Simulation summary

Within r2SCAN+D3(BJ), HgGa₄P₄Se (R3m, No. 160) (under biaxial strain of +0.75% in the (0001) plane) is found to have a volume of 22 Å³ per atom.
Within DFT (PBEsol), RbMgP (P4/nmm, No. 129) is found to have a volume of 26 Å³ per atom.
Within SG4, LaBiAl₂O₆ (R3, No. 146) is found to have a volume of 11 Å³ per atom.
ordered AlP₀.₅As₀.₅ (R3m, No. 160) (under biaxial strain of +0.75% in the (0001) plane) was studied in r2SCAN meta-GGA, where its volume equals 22 Å³ per atom.
Sm₂Rh₆BC (Fm3̄m, No. 225) was studied in r2SCAN meta-GGA (remark: doubtful: the cell isn't fully relaxed), where its volume equals 15 Å³ per atom.
V₂Pt₃ (I4/mmm, No. 139) was studied in DFT (PBEsol), where its volume equals 14 Å³ per atom.
Within DFT (PBEsol), Al₃P₂As (P3m1, No. 156) is found to have a volume of 21 Å³ per atom.
In3GaP3As (Pm) (at 4 GPa) was studied in rMS-RPBEl, where its volume equals 24 Å³ per atom.
Mn₂AuGe (P4/mmm, No. 123) was studied in r2SCAN+rVV10, where its volume equals 16 Å³ per atom.
Within r2SCAN meta-GGA, MgNb₂Rh₃ (P4/mmm, No. 123) is found to have a volume of 15 Å³ per atom.
MgZn4SSe4 (I-4m2) (+2% uniaxial strain along [001]) was studied in SevenNet-l3i5 (machine-learned potential), where its volume equals 24 Å³ per atom.
Within optPBE-vdW, CaTlInBrCl₃ (Cm, No. 8) is found to have a volume of 32 Å³ per atom.
Cd₄SnTe₅ (I4/mmm, No. 139) was studied in HISS, where its volume equals 28 Å³ per atom.
Within SevenNet-l3i5 (machine-learned potential), Pt₅GaP (P4/mmm, No. 123) (uniaxial [110] strain of -4.5%) is found to have a volume of 15 Å³ per atom.
TiRu7 (Fmm2) was studied in r2SCAN meta-GGA, where its volume equals 14 Å³ per atom.
orthorhombic SrCuO₂ (under 7.5 GPa) was studied in r2SCAN meta-GGA, where its volume equals 13 Å³ per atom.
ordered Sn₀.₅Si₀.₅O₂ (I4̄, No. 82) (under biaxial strain of +3% in the (001) plane) was studied in MACE-MPA-0 (machine-learned potential), where its volume equals 19 Å³ per atom.
Within HSEsol, LuAl₂N₃ (Imm2, No. 44) is found to have a volume of 12 Å³ per atom.
Within r2SCAN+SOC, Ti₆GaSi (P6̄m2, No. 187) is found to have a volume of 16 Å³ per atom.
ordered Cd₀.₇₅Zn₀.₂₅Se (P4̄3m, No. 215) was studied in r2SCAN meta-GGA, where its volume equals 27 Å³ per atom.
HfNb₂S₆ (P3̄1m, No. 162) was studied in r2SCAN+D3(BJ), where its volume equals 20 Å³ per atom.
beta-Si₃N₄ was studied in r2SCAN+rVV10, where its volume equals 10 Å³ per atom. In experiments on it, the volume is 10.40 Å³/atom (295 K, diffraction).
ordered Mg₀.₅Cd₀.₅SnP₂ (I4̄, No. 82) was studied in BEEF-vdW, where its volume equals 26 Å³ per atom.
B1 MgSe was studied in r2SCAN meta-GGA, where its volume equals 20 Å³ per atom.